Simulation summary

TiAl₂Ru₃ (space group P4/mmm, tetragonal) was studied in r²SCAN, where its mean atomic volume equals 13.7 Å³/atom.
Within PET-OMAD-S (machine-learned potential), 3R-CuAlO₂ (-0.5% (0001) biaxial strain) is found to have a mean atomic volume of 9.8 Å³/atom. Measurements on unstrained CuAlO2 (R-3m) find a volume of 10.04 Å³/atom (diffraction).
Within GGA-PBEsol, alpha-Ta is found to have a mean atomic volume of 17.7 Å³/atom. Experiment gives Ta (Im-3m) a volume of 18.06 Å³/atom (diffraction).
TiCd (space group P4/nmm, tetragonal) (+2% (001) biaxial strain) was studied in PET-MAD-S 1.6 (machine-learned potential), where its mean atomic volume equals 19.1 Å³/atom. Experiment gives unstrained TiCd (P4/nmm) a volume of 18.88 Å³/atom (diffraction).